Calculations on Mg2GeO4 [No. 227] with r2SCAN+D3(BJ) yield a volume of 9.9 Å³/atom. As measured, it has a volume of 10.01 Å³/atom (diffraction).
With r2SCAN meta-GGA, we obtain for Mg2Au4AgAl [No. 166] a volume of 17.0 Å³/atom.
Calculations on Ga2PbBr6 [R3] with optPBE-vdW yield a volume of 35.0 Å³/atom.
Calculations on Sc2Cu2In [No. 127] with r2SCAN meta-GGA yield a volume of 17.9 Å³/atom.
Calculations on Rb2KAs [No. 63] with DFT (PBEsol) yield a volume of 39.7 Å³/atom.
Calculations on CuPS [No. 62] with PET-OMAD-S (machine-learned potential) yield a volume of 16.9 Å³/atom.
Calculations on ordered Zr0.75Ti0.25Pd3 [No. 164] with HSE06 hybrid DFT yield a volume of 15.6 Å³/atom.
Calculations on 1T-PtS2 with r2SCAN+D3(BJ) yield a volume of 18.5 Å³/atom. In experiments on it, the volume is 18.26 Å³/atom (diffraction).